Calculated properties

At the r2SCAN+U level, SrZnNiO3 [P21/m] shows a mean atomic volume of 12.3 A^3/atom.

According to r²SCAN, Be15Fe7CrSi [R3m] has an elastic shear modulus of 159 GPa and a Young's modulus of 356 GPa.

According to the Bethe-Salpeter equation (on r2SCAN's bands), Li3CaV3O3H9F23 [P3] has a BSE binding energy of the lowest singlet exciton of 5.054 eV, a splitting between the lowest singlet and the lowest bright exciton of 1708 meV, a splitting between the lowest singlet and the first non-dark singlet of 1703 meV, a total oscillator strength f_tot of the first bright exciton of 0.13 per nm³, a lowest bright exciton oscillator strength for optimally polarised light of 0.4 per nm³ and a singlet–triplet exchange splitting of the lowest exciton of 204.8 meV.

At the HSE level, GdSbO3 [P2_1/m] shows a calculated minimum direct band gap of 3.67 eV.

According to r2SCAN+rVV10, Sc2S5 [P-1] has a ρ_calc of 2.59 g/cm³, an energy relative to the most stable decomposition products of 79 meV/atom and a cohesive energy of 4.90 eV/atom.

At the r²SCAN level, the (001) surface of BeV5Nb2SiB4 [P4/mcc] shows a work function of 4.65 eV.

According to r²SCAN, Tc2Ti2SrBa3O12 [Pn-3m] has a ρ_calc of 6.40 g/cm³, an energy relative to the most stable decomposition products of 7 meV/atom and a cohesive energy of 6.11 eV/atom.

At the r2SCAN+rVV10 level, AgAsSe3 [I4/mmm] shows a formation energy of 0.02 eV/atom.

According to r2SCAN+rVV10, the (21-2) surface of monoclinic nitrogen tetroxide [P2_1/c] has an E_surf of 0.16 J m-2.

According to r²SCAN, the (2-1-16) surface of BaLaNbVO6 [R-3] has an E_surf of 1.36 J m-2.

At the r²SCAN level, Fe3LaO6 [C2] shows a calculated energy gap of 1.33 eV.

According to r²SCAN, Li2B2Se5 [C2/c] has a ρ_calc of 4.27 g/cm³, an energy relative to the most stable decomposition products of -8 meV/atom and a cohesive energy of 3.74 eV/atom.

At the r2SCAN+rVV10 level, InZnSbTe [R-3m] shows a formation energy of -0.21 eV/atom.

According to r²SCAN, Ag3Ge2 [Pmma] has a mean atomic volume of 19.6 A^3/atom.

According to r²SCAN, Pt2VTi [I4/mmm] has a compression modulus of 215 GPa.

At the r²SCAN level, Zn2GeO3 [Pna2_1] shows a ρ_calc of 5.13 g/cm³, an energy relative to the most stable decomposition products of 53 meV/atom and a cohesive energy of 4.07 eV/atom.

According to r²SCAN, MnV5Nb2SiB4 [P4cc] has a mean atomic volume of 11.2 A^3/atom.

At the r²SCAN level, InBiO4 [P2/c] shows a formation energy of -1.30 eV/atom.

At the r2SCAN+rVV10 level, monoclinic cobalt diantimonide shows a magnetic moment per atom of 0.00 μ_B/atom.

According to r2SCAN+rVV10, WTaAlO7 [P-1] has a calculated minimum direct band gap of 3.12 eV.

According to r²SCAN, In2PbS4 [Cmcm] has a mean atomic volume of 22.7 A^3/atom. Experimentally, In2PbS4 (Pnma) has a volume of 22.13 Å³/atom (diffraction).

At the HSE level, W9Hg2O27 [Cm] shows a mean atomic volume of 14.4 A^3/atom.

According to r²SCAN, Ta3V [Pnnm] has a formation energy of -0.01 eV/atom.

At the r²SCAN level, AlAgCrWVTa [P4mm] shows a ρ_calc of 10.66 g/cm³, an energy relative to the most stable decomposition products of 123 meV/atom, a cohesive energy of 5.13 eV/atom and a DOS(EF) of 0.53 per eV per atom.

According to GGA-PBEsol, Nb11Cr2O8 [I4/mmm] has a magnetic moment per atom of 0.00 μ_B/atom.

At the r²SCAN level, GeW2O6 [I4/mmm] shows a ρ_calc of 5.53 g/cm³, an energy relative to the most stable decomposition products of 311 meV/atom, a cohesive energy of 5.86 eV/atom and a DOS(EF) of 0.17 per eV per atom.

At the r²SCAN level, HfSc2Si [C2/m] (remark: the magnetic order is undecided) shows a maximum local magnetic moment of 0.25 μ_B, a saturation magnetisation μ_0M_s of 0.00 T, an absolute value of the spin polarization at EF of 0.00 % and a FM stabilisation energy against the most favourable competing order of -3 meV per magnetic atom.

According to r²SCAN, RuCu2O3 [C2/m] has a formation energy of -0.77 eV/atom.

According to r2SCAN+U, Ti2Fe3O8 [Cmc2_1] has a formation energy of -2.32 eV/atom.

At the HSE level, MgSiF6 (magnesium fluorosilicate) [R-3] shows a calculated minimum direct band gap of 10.61 eV.

At the r²SCAN level, Ni3Sc5CaP3S3 [Cmc2_1] shows a magnetic moment per atom of 0.00 μ_B/atom.

At the r2SCAN+U level, Mn4ZnO5 [I-4] shows a compression modulus of 125 GPa.